LDA run on ordered In0.75Ga0.25P (R3m, #160), -1.5% uniaxial strain along [0001] finished: calculated lowest direct bandgap = 0.528 eV; vs observed: In0.75Ga0.25P (P63mc): band gap 1.6 eV (nanostructure, 10 K, photoluminescence assigned to band-to-band emission)
PBE+U run on Pr2Mn3Sb3O14 (C2/m) finished: formation energy = -2.44 eV atom⁻¹
PBE+D3(BJ) run on ordered W0.5Mo0.5S2 (P-6m2, #187) finished: frequency of the lowest Γ-point optical mode (negative values denote imaginary frequencies) = 32.77 cm⁻¹, ⟨ε∞⟩ = 12.18, n_avg (long-wavelength limit, mean over directions) = 3.489
PBE run on HfSn3O8 (P2), on the lattice of HfTi3O8 finished: ⟨dNN⟩ = 1.983 Å, mean bond length between the Sn site and its 6 nearest neighbours = 2.032 Å
r²SCAN run on hexagonal Co2Ge (P63/mmc) finished: DOS within ~0.2 eV of EF = 0.944 states/eV per atom
PBE run on Nb2GeSn (P3m1) finished: formation energy = 0.27 eV atom⁻¹
PBE run on SrCoIn4 (Pmma, #51) finished: mean atomic volume = 24.0 Å3/atom
PBE run on Sn2Pt2S7Se (Cm, #8) finished: formation energy = -0.38 eV atom⁻¹
PBE+D3(BJ) run on PtS2 (P-3m1, #164), -1.6% biaxial strain in the (0001) plane finished: energy difference ΔE with respect to the unstrained lattice = 6.640 meV per atom, mean in-plane stress σ∥ (positive = tensile) = -3.853 GPa
PBE run on NiCoIn (P63/mmc) finished: formation energy = 0.19 eV atom⁻¹
PBE0@PBE run on fluorite CaF2, +1.5% uniaxial strain along [110] finished: calculated energy band gap = 10.16 eV; vs observed: unstrained CaF2 (Fm-3m): band gap 12.0 eV
PBE run on BaSrTi2O6 (Fm-3m, #225), -0.5% uniaxial strain along [110] finished: energy difference ΔE with respect to the unstrained lattice = 0.287 meV per atom, σ (uniaxial, tension positive) = -1.359 GPa
PBE run on In7PAs3Sb3 (Imm2, #44), -3% biaxial strain in the (001) plane, other dimensions held finished: ⟨dNN⟩ = 2.665 Å, shortest As nearest-neighbour distance = 2.647 Å, longest center-to-vertex distance in the As coordination polyhedron = 2.652 Å
PBE run on CoRuSi2 (P4mm), at 12 GPa finished: DOS within ~0.2 eV of EF = 0.577 states/eV per atom, average band velocity magnitude at EF = 2.855 10⁵ m/s
rSCAN run on DyBi2O4Cl (P4/mmm) (remark: doubtful: it includes the strain energy of another functional's geometry) finished: formation energy = -2.24 eV atom⁻¹
EAM (force field) run on CoPd (R-3m) finished: mean atomic volume = 13.2 Å3/atom